Within HSE06, As2CoCr [No. 31] is found to have an average DOS within approximately ±0.4 eV of the Fermi level of 0.304 states/eV per atom, a spin polarization near EF of 32.41 % and a largest single-site spin moment (m_max) of 2.925 μB.
A neutral In antisite on the Al site in AlBIn2Sb4 [No. 1] (32-atom host supercell) was studied in HISS, where its average DOS within approximately ±0.4 eV of the Fermi level equals 0.024 states/eV per atom.
Within mTASK, Si substituting for Al (4-fold site) in Hf2Zr2Al2C5 [Cm] (1 in 6) is found to have an average DOS within approximately ±0.4 eV of the Fermi level of 0.232 states/eV per atom.
A Mn dopant on a Ti site (site 2 of 2) in AgAl3Ti2 [No. 156] (substituted fraction x = 1/8) was studied in HSE12s (remark: doubtful: the cells may be in different spin or electronic states, so their differences needn't come from the stated change), where its average DOS within approximately ±0.4 eV of the Fermi level equals 0.397 states/eV per atom.
Within AM05, LaOs4Y [No. 216] is found to have an average DOS within approximately ±0.4 eV of the Fermi level of 1.128 states/eV per atom.
Within optB88-vdW, NbS3SeW [No. 6] is found to have an average DOS within approximately ±0.4 eV of the Fermi level of 0.463 states/eV per atom.
A neutral Ti vacancy in TiTaNi2Si2 [Amm2] (24-atom cell) was studied in MS-B86bl, where its average DOS within approximately ±0.4 eV of the Fermi level equals 0.665 states/eV per atom.
Within PBEsol, B substituting for N (site 2 of 3) in Ti3VCN3 [R3m] (1 in 12) is found to have an average DOS within approximately ±0.4 eV of the Fermi level of 0.407 states/eV per atom.
Within LDA, Sb substituting for Pd in Pd3In [Pm-3m] (1 in 24) is found to have an average DOS within approximately ±0.4 eV of the Fermi level of 0.464 states/eV per atom.
Within rVV10, a neutral S vacancy (next to 2 Sn and 1 V) in S4SnV [No. 13] (24-atom host supercell) (remark: doubtful: this method may have relaxed the cell to another structure than the given one) is found to have an average DOS within approximately ±0.4 eV of the Fermi level of 0.400 states/eV per atom, a spin polarization near EF of 21.84 %, a total spin magnetic moment of the cell of 1.959 μB and a largest single-site spin moment (m_max) of 1.179 μB.
Within PBEsol, a C dopant on a N site (site 2 of 2) in N3Ti4 [No. 139] (16.7% C substitution) is found to have an average DOS within approximately ±0.4 eV of the Fermi level of 0.546 states/eV per atom.
Within HSE06, a Zr dopant on a La site in Ge2InLa2 [No. 127] (6.25% Zr substitution) is found to have an average DOS within approximately ±0.4 eV of the Fermi level of 0.372 states/eV per atom.
Cr3Si-type Mo3Sn was studied in r²SCAN+SOC, where its average DOS within approximately ±0.4 eV of the Fermi level equals 0.551 states/eV per atom.
alpha′-Ag3In [No. 221] was studied in optB86b-vdW (remark: doubtful), where its average DOS within approximately ±0.4 eV of the Fermi level equals 0.328 states/eV per atom.
Within r2SCAN, a neutral Au vacancy in AgAu2BaGa [No. 119] (25-atom host supercell) is found to have an average DOS within approximately ±0.4 eV of the Fermi level of 0.442 states/eV per atom.
As substituting for Sn in Pd2CuSn [P4/mmm] (1 in 8) was studied in r²SCAN+SOC, where its average DOS within approximately ±0.4 eV of the Fermi level equals 0.478 states/eV per atom.
Within r2SCAN, a neutral Zn vacancy in Cu3RuZn4 [No. 123] (32-atom host supercell) is found to have an average DOS within approximately ±0.4 eV of the Fermi level of 0.349 states/eV per atom.
Within PBEsol, Li3MnPt4Sn4 [No. 215] (remark: not the ground state) is found to have an average DOS within approximately ±0.4 eV of the Fermi level of 0.527 states/eV per atom, a spin polarization near EF of -15.73 %, a Voigt–Reuss–Hill shear modulus of 19.78 GPa, a Hill Young's modulus EH of 55.45 GPa, a maximum phonon frequency at Γ (simulation cell) of 330.7 cm-1 and a largest single-site spin moment (m_max) of 3.724 μB.
A neutral Yb vacancy in Ni2Si2Yb [No. 139] (25-atom host supercell) was studied in HISS, where its average DOS within approximately ±0.4 eV of the Fermi level equals 0.454 states/eV per atom.
Within mBEEF, Hf3N2Zr [No. 12] is found to have an average DOS within approximately ±0.4 eV of the Fermi level of 0.646 states/eV per atom.
Experiment gives Mn5Ge3 (P63/mcm) an ordered moment of 3.32 μB (for Mn, roughly, the larger of two Mn sites, at 5 K, by neutron diffraction, on a powder). Mn5Ge3 [Im-3m] was studied in HSE06, where its average DOS within approximately ±0.4 eV of the Fermi level equals 0.431 states/eV per atom, its spin polarization near EF equals -35.07 % and its largest single-site spin moment (m_max) equals 3.378 μB.
A Co dopant on an Ir site in IrNi3Y2 [No. 166] (substituted fraction x = 1/4) was studied in PBEsol, where its average DOS within approximately ±0.4 eV of the Fermi level equals 0.849 states/eV per atom, its spin polarization near EF equals -3.12 %, its total spin magnetic moment of the cell equals 0.515 μB and its largest single-site spin moment (m_max) equals 0.241 μB.
Within HSE06, MoMnInC [P-3m1] is found to have an average DOS within approximately ±0.4 eV of the Fermi level of 0.329 states/eV per atom, a spin polarization near EF of 0.62 % and a largest single-site spin moment (m_max) of 3.469 μB.
Within SOGGA, a Rh dopant on a Co site (11-fold site) in As4CaCo6 [No. 187] (substituted fraction x = 1/18) is found to have an average DOS within approximately ±0.4 eV of the Fermi level of 0.677 states/eV per atom.
Within r2SCAN, Sn substituting for Al in Sr3NiAl3Ge2 [P-62m] (11.1% Sn) is found to have an average DOS within approximately ±0.4 eV of the Fermi level of 0.380 states/eV per atom.
MgTiCu4In2 [P4/mmm] was studied in HSE06, where its average DOS within approximately ±0.4 eV of the Fermi level equals 0.280 states/eV per atom.
Sr substituting for Zr in 1T-ZrTe2 [P-3m1] (1 in 9) was studied in rev-vdW-DF2 (remark: doubtful), where its average DOS within approximately ±0.4 eV of the Fermi level equals 0.328 states/eV per atom.
Sn substituting for Ga in Fe5Ga2Al [I4/mmm] (25% Sn) was studied in r2SCAN, where its average DOS within approximately ±0.4 eV of the Fermi level equals 0.804 states/eV per atom, its spin polarization near EF equals -54.04 %, its total spin magnetic moment of the cell equals 22.41 μB and its largest single-site spin moment (m_max) equals 2.684 μB.
Within PBEsol, a Pb dopant on a Sb site in CaP2Pt7Sb2 [No. 139] (substituted fraction x = 1/4) is found to have an average DOS within approximately ±0.4 eV of the Fermi level of 0.357 states/eV per atom.
A W dopant on an As site in AsCu3S4 [No. 215] (substituted fraction x = 1/4) was studied in r²SCAN+SOC, where its average DOS within approximately ±0.4 eV of the Fermi level equals 0.242 states/eV per atom.
Ag substituting for Cu in Cu3Ge [P63/mmc] (1 in 18) was studied in HSEsol, where its average DOS within approximately ±0.4 eV of the Fermi level equals 0.212 states/eV per atom.
Within PBEsol, a neutral Zn vacancy in In2ScZn [No. 63] (32-atom host supercell) is found to have an average DOS within approximately ±0.4 eV of the Fermi level of 0.478 states/eV per atom.